First-principles data

Crystal & Space group & System & Functional & Remark & Calculated bandgap [eV] & observed \\
\hline
Sn$_2$NaAgCl$_6$ & R3 & - & B3PW91 & - & 4.70 & - \\
Cs$_2$N$_3$Br & P4/mbm & - & hybrid DFT (HSE06) & - & 5.19 & - \\
NaCl-type magnesium selenide & - & - & PBE0 & - & 3.37 & MgSe (zincblende, F-43m): band gap 4.0 eV \\
Ba2InPO6 & Fm-3m & +0.75% biaxial strain in the (001) plane & DD-r²SCANH & - & 3.13 & - \\
GaIn$_3$P$_3$As & Amm2 & +3% (001) biaxial strain & DD-r²SCANH & - & 0.98 & - \\
Mn2STe & Pmn21 & at 1.5 GPa & hybrid DFT (HSE06) & - & 1.19 & - \\
Na4AuHCl2 & P2/m & - & hybrid DFT (HSE06) & - & 2.69 & - \\
IrGe & P4/nmm & - & hybrid DFT (HSE06) & - & 0.00 & IrGe (phase not stated): band gap 0 eV (a metal, no gap) \\
Pb$_3$Si$_5$ & Cm & - & DFT (PBEsol) & - & 0.00 & - \\
zinc-blende InSb & F-43m & -1% uniaxial strain along [110] & DFT (PBEsol) & - & 0.00 & unstrained InSb (ZnS type, F-43m): band gap 0.17 eV (298 K) \\
MnPtTe$_4$ & P2/m & - & HSE12s & not the ground state & 0.00 & - \\
Cu$_2$AgPS$_4$ & Pmn2$_1$ & +0.8% [010] uniaxial strain & GW (G0W0 from HSE06) & - & 2.45 & - \\
ordered WSe$_{1.5}$Te$_{0.5}$ & Imm2 & - & r²SCAN+rVV10 & - & 1.05 & - \\
PbAt$_2$ & P6$_3$mc & +1.2% [11-20] uniaxial strain & CAM-B3LYP & - & 4.53 & - \\
Cs2KTl3I6 & Cm & - & SG4 & - & 2.80 & - \\
cobalt monosilicide & Pnma & -0.5% [010] uniaxial strain & PBEsol+DMFT & - & 0.00 & - \\
PdK$_2$O$_2$ & Immm & - & DD-PBE0 & - & 4.00 & - \\
Pt2AuCu3 & P4/mmm & - & WC & - & 0.00 & - \\
Hf$_2$ZrCaO$_7$ & C2 & - & DSH & - & 7.69 & - \\
RuSrBa$_2$O$_6$ & R-3 & - & hybrid DFT (HSE06) & not the ground state; doubtful & 1.21 & - \\
CaCu2Se2 & P-3m1 & - & r²SCAN+SOC & - & 1.12 & - \\
CdSr$_2$O$_3$ & P-3m1 & - & hybrid DFT (HSE06) & - & 3.64 & - \\
ilmenite-type magnesium metagermanate & - & - & r²SCAN+D3(BJ) & - & 4.80 & MgGeO3 (Pbca): optical gap 5.68 eV (polycrystal, 295 K, diffuse reflectance) \\
In$_5$N$_2$P$_2$Sb & R3m & - & r²SCAN+SOC & - & 0.00 & - \\
NbAu$_3$Te$_4$ & P-43m & -3% (110) biaxial strain & hybrid DFT (HSE06) & - & 1.41 & - \\
skippenite (Bi2Se2Te) & R-3m & +1.5% biaxial strain in the (0001) plane & HSE06+D3(BJ) & - & 0.99 & unstrained Bi2Se2Te (alloy, R-3m): band gap 0.25 eV (ARPES at 10-80 K) \\
SrBaNa$_2$As$_2$ & P-4m2 & - & hybrid DFT (HSE06) & - & 1.48 & - \\
Zn$_2$SnMgTe$_4$ & C2/m & lattice parameters set to CdSnZn$_2$Te$_4$ values & hybrid DFT (HSE06) & - & 0.00 & - \\
SnBa$_2$GeO$_6$ & P2$_1$ & - & hybrid DFT (HSE06) & - & 4.48 & - \\
orthorhombic ordered InGa$_{0.5}$Al$_{0.5}$NP & Amm2 & - & hybrid DFT (HSE06) & - & 0.00 & - \\
Fe2Ta2Te5Se & Pm & - & rVV10 & - & 0.00 & - \\
eta-Sn$_4$Au & Ccce & +1.6% strain along [001], no Poisson relaxation & hybrid DFT (HSE06) & - & 0.00 & - \\